HgZn4Se2Te3 [R3m, rhombohedral], under uniaxial strain of -1.2% in the [11-20] direction / r²SCAN / c lattice constant 52.65 Å / ρ 6.089 g cm⁻³ / mean NN distance 2.574 Å / min. Se–1NN distance 2.461 Å / d_max from Se to its first coordination shell 2.638 Å / average lateral strain 0.347 %
NiPdZn2As2 [P-4m2, tetragonal], under uniaxial strain of -1.5% in the [100] direction / r²SCAN / c lattice constant 6.065 Å / ρ 7.695 g cm⁻³ / mean NN distance 2.446 Å / min. Ni–1NN distance 2.404 Å / d_max from Ni to its first coordination shell 2.444 Å
CaCrF6 [R-3, rhombohedral] / GGA-PBEsol / c lattice constant 14.06 Å / ρ 2.711 g cm⁻³ / mean NN distance 1.874 Å; vs observed: a = 5.336, c = 14.153 Å
Mo2RuIr5Al4 [I4/mmm, tetragonal], under uniaxial strain of +1.6% in the [100] direction / r²SCAN / c lattice constant 19.75 Å / ρ 13.56 g cm⁻³ / mean NN distance 2.583 Å / min. Al–1NN distance 2.532 Å / d_max from Al to its first coordination shell 3.018 Å / average lateral strain -0.424 %
Li2TlPO4 [I-42m, tetragonal], under uniaxial strain of -1.5% in the [100] direction / HSE / c lattice constant 7.290 Å / ρ 5.150 g cm⁻³ / mean NN distance 1.827 Å / min. O–1NN distance 1.549 Å / d_max from O to its first coordination shell 1.549 Å / average lateral strain 0.710 %
WC-type ZrS [P-6m2], +2% biaxial strain in the (10-10) plane / r²SCAN / c lattice constant 3.531 Å / ρ 5.581 g cm⁻³ / mean NN distance 2.653 Å / min. S–1NN distance 2.653 Å / d_max from S to its first coordination shell 2.675 Å / (10-10) out-of-plane strain -1.517 %; vs observed: unstrained ZrS (P-6m2): a = 3.446, c = 3.445 Å (powder)
NaLiTeO4 [I-4, tetragonal] / HSE (remark: doubtful: two programs disagree under PBEsol) / c lattice constant 8.108 Å
D1a WNi4, under uniaxial strain of -1% in the [100] direction / r²SCAN / c lattice constant 3.531 Å / ρ 12.27 g cm⁻³ / mean NN distance 2.500 Å / min. Ni–1NN distance 2.497 Å / d_max from Ni to its first coordination shell 2.544 Å / average lateral strain 0.384 %; vs observed: unstrained WNi4 (β, D1a MoNi4-type, I4/m): a = 5.73, c = 3.533 Å
Pd3Au [I4/mmm, tetragonal], under biaxial strain of -1.5% in the (100) plane / r²SCAN / c lattice constant 7.801 Å / ρ 13.86 g cm⁻³ / mean NN distance 2.756 Å / min. Au–1NN distance 2.766 Å / d_max from Au to its first coordination shell 2.817 Å / (100) out-of-plane strain 2.494 %
Ta2GaC MAX phase [P6_3/mmc, hexagonal], under uniaxial strain of +1.2% in the [1-100] direction / r²SCAN / c lattice constant 13.48 Å / ρ 12.94 g cm⁻³ / mean NN distance 2.333 Å / min. Ta–1NN distance 2.177 Å / d_max from Ta to its first coordination shell 2.188 Å / average lateral strain -0.337 %; vs observed: unstrained Ta2GaC (P63/mmc): a = 3.104, c = 13.57 Å (cell quoted from ICSD 617926), density = 13.05 g/cm³ (theoretical density from lattice parameters)